DFT results

According to PBEsol + Landauer transport, C interstitial at the asymmetric 86° (8 9̄ 1 5)/(4 3̄ 1̄ 1̄5) grain boundary in hcp Ru (site ranked 80 of 84 from the most stable by a learned potential, 0.97 solute atoms per nm²) (remark: the same calculation in r2SCAN missed its lab check on pure metals' clean boundaries) has an additional specific resistance due to the solute of 0.041 fΩ m², a RA of 0.857 fΩ m², a mean electron reflectance with the (8 9̄ 1 5) grain as the incident side of 55.4 %, a mean electron reflectance with the (4 3̄ 1̄ 1̄5) grain as the incident side of 61.2 % and a Landauer conductance per unit area of 0.6806 ×10¹⁵ S/m².
At the r²SCAN level, a Hf_Al center in alpha-aluminum(III) oxide (R3̄c) (net spin 0 μB at charge +1 and 1 μB at charge 0) (remark: from an extrapolated curve; such barriers missed their lab check, and real ones can be far lower) shows a ΔEb for electron capture, q = +1 (classical, from potential energy curves along the configuration coordinate) of 0.00 eV.
At the r2SCAN+rVV10//rev-vdW-DF2 level, solid Sr(C14H23)2(thf) (C14H23 has SMILES CC(C)c1cc(C(C)C)c(C(C)C)[cH-]1) (molecular crystal, space group C2/c, 2 formula units per primitive cell) (remark: the same calculation in rev-vdW-DF2 missed its lab check on differences between like compounds) shows an electronic energy change on sublimation (no vibrational terms) of 187.3 kJ/mol and a molar enthalpy of sublimation at T = 298 K, taken as the electronic sublimation energy minus 2RT of 182.4 kJ/mol.
According to a mean-field microkinetic model on optB88-vdW//rev-vdW-DF2 (worse than guessing on published processes), the Co(acac)3/purge/Al(CH₃)₂Cl/purge/H₂/purge sequence for thermal ALD of CoAl on Al/Co-terminated CoAl(110) (doses: 10 Pa for 2 s then 100 Pa for 10 s then 100 Pa for 10 s, with 5 s purges, acac: acetylacetonate) (remark: this model missed its lab check; the model has no sink for the precursor's carbon, so any that stays limits growth; self-limited growth) has a net areal density of Al atoms added per cycle at 400 °C of 0.76 atoms/nm² and a net areal density of Co atoms added per cycle at 400 °C of 0.71 atoms/nm².
At the DD-PBE0 on HSE06 geometries level, a V_O center in monoclinic zirconium(IV) oxide (P2₁/c) (charge -1, spin 1/2, on the O site with 4 Zr at a mean 2.21 Å, about C1 symmetry, nucleus: Zr with 7 O at 2.05 to 2.29 Å, 5.81 Å from the atom with the most spin) shows a N↑ − N↓ in the atom's Voronoi cell of 0.013 electrons.
At the optB88-vdW//rev-vdW-DF2 level, SiICH3 adsorbed on Si-terminated C54-TiSi2(111) (remark: the same calculation in rev-vdW-DF2 missed its lab check) shows a formation energy ΔEf with respect to gaseous CH₄, SiH₄, HI and H₂ of -1.17 eV.
According to r²SCAN, an O atom (bonded to 1 Ga and 2 Zn; 3.14 Å from the defect) at interstitial H (charge -1; as a hydroxyl; nearest metals Zn at 2.4 Å, Zn at 2.5 Å, Zn at 2.6 Å, In at 3.3 Å and Ga at 3.4 Å) in amorphous InGaZnO₄ with a low mass density of 5.53 g cm⁻³ (remark: not checked against measurements; a learned potential made the glass; it may ionize in a larger cell; metals trap two of the electrons, and in HSE06 such forms are almost never as stable as charge +1; includes a lasting rearrangement of the glass; without the cell's charged background, about 0.2 eV higher per unit of positive charge; with the core hole its sign may differ) has an initial-state O 1s binding energy relative to the average for oxygen in the defect-free film of -0.28 eV and an initial-state oxygen 1s core-electron binding energy minus that of the same atom without the defect of 0.02 eV.
At the HSE06 on r2SCAN+rVV10 geometries level, Mg-doped tetragonal (P42/nmc) HfO₂ with Mg on 3.12% of cation sites and compensating vacancies on 1.56% of O sites (clamped to the polar phase's (111) plane at +2% biaxial strain, in its own lowest orientation, one quasi-random Hf31MgO63 cell) (remark: not checked against measurements; the tetragonal cell is distorted, and is tetragonal only on average) shows a calculated bandgap energy (counting any defect levels) of 5.74 eV.
At the r2SCAN+rVV10 level, the reaction B-N + H2O → B-OH + H-N of one molecule with one B-N bond in amorphous SiBCN with 8 at.% H (Si₂₈B₂₄N₅₄C₈H₁₀ model) (at one 1.46 Å bond picked for a low transition state, with the attacked B bonded to 2 N and 1 C, and the leaving N to 1 B and 2 Si at angles of 109° and 114° to the bond, in the product) (remark: the glass is a bond-switching model; the attacked bond doesn't fully break) shows a distance between the attacked B and the leaving N of 1.66 Å, a B···O separation of the attacked centre and the guest molecule's O of 1.45 Å, a distance between the attacking molecule's oxygen and the transferring hydrogen of 2.24 Å and a separation between the departing nitrogen and the hydrogen being transferred of 1.03 Å.
According to HSE06-D3(BJ)//r2SCAN+rVV10 with a ωB97M-V cluster correction, the etch step (*O)3Si(NH2) + HF(g) + H2O(g) → (*O)3SiF + H2O(g) + NH3(g) (HF replacing NH2, with H2O as the proton's relay) on α-cristobalite SiO₂(101) surface with 4.9 single silanols/nm² (1.63 nm² cell) (remark: not checked against measurements) has a ΔE_ads of the co-adsorbed reactant pair (negative if favorable) of -1.22 eV, a ΣE(isolated products) − ΣE(isolated reactants) of -0.58 eV, an energy of reaction from infinitely separated reactants to surface-bound products prior to desorption of -1.77 eV and an energy required to desorb both gaseous products of 1.19 eV.
According to scalar-relativistic ωB97M-V, an isolated pair of neutral Ar and Pd atoms (lowest electronic state found, classical scattering by the repulsive part of the potential, by centre-of-mass energy) (remark: not checked against measurements) has a σm at 100 eV of 3.89 Å², a σm at 300 eV of 2.40 Å², a σm at 1000 eV of 1.30 Å² and a σm at 3000 eV of 0.638 Å².
According to HSE06, an O atom (bonded to 2 Si at 1.65 to 1.66 Å with an angle of 149°; 4.1 Å from the defect's centre; 0.2 Å into the Si0.75Ge0.25 from the interface) at interstitial H (charge -1; 0.5 Å into the Si0.75Ge0.25 from the interface) in a stack of SiO₂ on (001)-oriented Si₀.₇₅Ge₀.₂₅ strained to match the silicon lattice (remark: one small model of the interface; the alloy is an ordered stand-in) has a q_O (IAO, ground state) of -0.88 e.
At the rev-vdW-DF2 level, Ni_Si in PtSi(011) (Si termination, depth 5.1 Å) (axes b < a < c) (remark: this method missed its lab check on pure metals) shows a Ni-for-Si replacement energy (reference states: ferromagnetic solid for Ni, elemental solid for Si) of 0.96 eV.
According to ωB97M-V//ωB97X-D3(BJ), the gas-phase dissociation Ru(EtCp)Et(CO)2⁺ → Ru(EtCp)Et(CO) + CO⁺ (remark: not checked against measurements) has a dissociation energy (T = 0 K) of 8.14 eV.
According to r2SCAN+rVV10, the MoSi₂(110)/wz-AlN(0001)/MoSi₂(110) stack in short circuit (8 cation planes thick, tetragonal MoSi2 strained to fit the film, abrupt single-domain model, polarized from bottom to top, with one N moved from the film's outermost layer into the electrode at the bottom interface, one per 75 Å², neutral cell) (remark: not checked against measurements; an electrode reconstructed) has a post-relaxation distance from the vacant lattice site to the closest Si of 1.57 Å, a post-relaxation distance from the vacant lattice site to the closest N of 2.85 Å, a post-relaxation distance from the vacant lattice site to the closest Al of 1.82 Å, a distance from the moved N to the nearest Si (after relaxation) of 1.74 Å, a distance from the moved N to the nearest N (after relaxation) of 2.97 Å and a distance from the moved N to the nearest Mo (after relaxation) of 2.35 Å.
At the PBE0-D3(BJ)/SMD//B3LYP-D4 level, the aqueous cleavage of the Si-Si bond of Si(GeH3)(SiH3)(OH)-SiH3 (a cluster model of SiGe) by HF (3 further explicit waters, etchant at 1 mol/L, associative path) (remark: this method missed its lab check; the change with temperature is unreliable) shows a log₁₀(k_TST/s⁻¹) per bond (80 °C, [etchant] = 1 M) of -2.5.
At the HSE06 level, the (V_O–V_O) defect complex in o-hafnium(IV) oxide (Pca2₁) (charge -1, spin 1/2, on the O site with 4 Hf at a mean 2.18 Å and the O site with 4 Hf at a mean 2.18 Å, about C1 symmetry, nucleus: Hf with 6 O at 2.04 to 2.23 Å, 3.84 Å from the atom with the most spin) (remark: this charge is never the stable one; the electron may be partly the host's own) shows a N↑ − N↓ in the atom's Voronoi cell of 0.122 electrons, a net s-electron spin within the atom's projector augmented-wave sphere of 0.002 electrons, a Np↑ − Np↓ in the atom's PAW sphere of 0.003 electrons and an integrated d spin density inside the atomic PAW sphere of 0.066 electrons.
In the lab, YNiGe (Pnma) shows a = 6.9, b = 4.203, c = 7.287 Å (Guinier powder X-ray diffraction, on the paper's own axes). At the r²SCAN level, orthorhombic YNiGe (Pnma) (axes b < a < c) shows a lattice parameter a of 6.933 Å, a length of lattice vector b of 4.209 Å and a unit-cell parameter c of 7.250 Å.
At the LAK + Landauer transport level, Cu on the Si site at the Σ11 (113)[11̄0] symmetric tilt grain boundary of fluorite-structured CoSi₂ (1.07 solute atoms per nm²) (remark: the same calculation in r2SCAN missed its lab check on pure metals' clean boundaries; may not be converged) shows an additional specific resistance due to the solute of -0.26 fΩ m², a RA of 1.81 fΩ m², an electron reflection coefficient R (mean) of 58.9 % and a Landauer conductance per unit area of 0.3262 ×10¹⁵ S/m².
At the B2GP-PLYP-D3(BJ)//ωB97X-D3(BJ) level, ion-pair production in the gas phase (e + WCl₂Br → WCl₂⁺ + Br⁻ + e) (remark: not checked against measurements) shows a thermodynamic energy threshold E_thr at 0 K of 8.60 eV.
At the r2SCAN-D4/SMD//B3LYP-D4 with 12 explicit outer waters level, the dissociation of C₇H₅O₃⁻ into H⁺ and C₇H₄O₃²⁻ in water (ligand, in any protonation state: salicylate) (remark: the method's mean absolute error on like measurements is 2.0 log units) shows a −log₁₀ Ka (T = 25 °C) of 10.3.
According to PBEsol ΔSCF on r2SCAN+rVV10 geometries, a Hf atom (bonded to 4 O) of gaseous tetrakis(tert-butoxo)hafnium (Hf(OtBu)4) (isolated molecule) (remark: its lab check passed, but lacked some of these elements; less sure for a transition metal in a compound) has a Hf 4f7/2 CLS relative to Hf coordinated to 4 Cl in an isolated HfCl₄ molecule of -3.12 eV.
At the r²SCAN level, an O atom (bonded to 1 In and 3 Zn; 2.58 Å from the defect) at interstitial H (charge -1; as H on metal; nearest metals Zn at 1.7 Å, In at 1.9 Å, In at 2.9 Å, Zn at 3.1 Å and In at 3.5 Å) in amorphous oxide with a metal composition of In:Ga:Zn = 5:1:3 (remark: not checked against measurements; a learned potential made the glass; usually not the lowest form at this charge; includes a lasting rearrangement of the glass; without the cell's charged background, about 0.2 eV higher per unit of positive charge; with the core hole its sign may differ) shows an initial-state O 1s binding energy relative to the average for oxygen in the defect-free film of -0.16 eV and an initial-state oxygen 1s core-electron binding energy minus that of the same atom without the defect of -0.06 eV.
According to HISS, V_O near the interface of m-HfO₂ (001) over amorphous SiO₂ (5.9 Å into the monoclinic HfO2 from interface 1, at a site bonded to 3 Hf, Fermi level at the VBM of monoclinic HfO2, against O2 molecules) (remark: one site in one model; not checked against measurements) has a ΔHf (q = +2) of -1.85 eV, a ΔHf (q = +1) of 2.29 eV, a ΔHf (q = 0) of 6.98 eV, a ΔHf (q = -1) of 13.17 eV and a ΔHf (q = -2) of 19.55 eV.
At the RPBE + transition-state theory with r2SCAN vibrations level, a V_Cu center in orthorhombic Cu₃Al (Pmmn) (with the a axis shorter than b) (remark: the same calculation in r2SCAN missed its lab check on diffusion in compounds) shows a base-10 logarithm of the b-axis defect diffusivity in cm²/s at 300 °C of -7.6.
According to binary-encounter-Bethe (BEB) theory on Hartree-Fock orbitals with an ωB97M-V threshold, gaseous SiF3(OCH2CF3) (name: trifluoro(2,2,2-trifluoroethoxy)silane) (remark: not checked against measurements) has a total electron ionization (EI) cross-section maximum of 11.8 Å² and an electron energy at the peak of the ionisation cross section of 118 eV.
According to ωB97X-D3(BJ), gaseous ScCl3(SMe2)⁺ (doublet, cation of: trichloro(dimethyl sulfide)scandium) has a net Hirshfeld charge on the Sc atom of 0.66 e, a minimum Hirshfeld atomic charge q(Cl) of -0.18 e, a highest Hirshfeld charge on any Cl atom of -0.10 e, a Hirshfeld charge on the dimethyl sulfide ligand of 0.81 e, a Hirshfeld atomic spin population of scandium of 0.02 and a lowest Hirshfeld spin population on a single Cl atom of 0.00.
According to transition-state theory on optB88-vdW//r2SCAN+rVV10, H2 adsorbed on a full inhibitor layer of bis(dimethylamino)dimethylsilane (bound by SiMe2(NMe2)2 + H* → SiC4H12N* + C2H7N; 3.1 per nm²) on amorphous Ta₂O₅ with 4.7 OH per 100 Å² of surface (1.27 nm² cell, gas at 10 Pa) (remark: r2SCAN+rVV10 missed its lab check on layers' densities and losses; one patch of a glass that a learned potential made; the slab has a lower form) has a log₁₀ of the equilibrium fractional surface coverage of the undissociated molecule at 250 °C, reactions excluded of -6.4.
At the PBEsol level, a 180° wall with an (100) wall plane in the polar o-phase (Pca2_1) of Hf₀.₅Zr₀.₅O₂ (with the tetragonal pattern kept and the polar layers shifted by half a cell, cations ordered in planes that alternate along c, at -2% biaxial strain across the polar axis) (remark: not checked against measurements) shows a γDW of 485.3 mJ/m², a barrier for rigid one-step wall motion, O staying in its cation tetrahedron of 4.1 mJ/m² and a change in polarization across the wall, with oxygen staying in its cation tetrahedron of 121.3 μC/cm2.
At the PBE0-D3(BJ)//ωB97X-D3(BJ) level, the reaction InF₃(CO)(g) + e⁻ → InF₃⁺(g) + CO(g) + 2e⁻ (remark: not checked against measurements) shows a thermodynamic energy threshold E_thr at 0 K of 13.25 eV.
According to r2SCAN+rVV10, a slab model of the orthorhombic Pca21 Hf₀.₅Zr₀.₅O₂ (001) surface (free-standing, 8 cation layers) (polar axis c, Hf and Zr in alternate planes, with 2 H2O taken up on each face and 1 × (H⁺ taken off on the positive face and H⁺ added on the negative face) per 26 Å² cell) (remark: not checked against measurements) has a polar displacement in the middle of the film as a fraction of the bulk value, along the bulk displacement direction of 108 %, a magnitude of the in-plane cation–anion polar displacement at the film center of 0.004 Å and a polar displacement of cations relative to anions at the film center, toward the positive surface of 0.311 Å.
According to HSE06, the Σ51 (551)[1-10] symmetric tilt grain boundary in diamond-cubic Ge (remark: from thin grains and few k-points, so it can be tenths of an eV off) has a calculated electronic band gap of 0.42 eV, an EHO − E_VBM(bulk) of -0.06 eV and a lowest unoccupied level relative to the bulk conduction band minimum of -0.35 eV.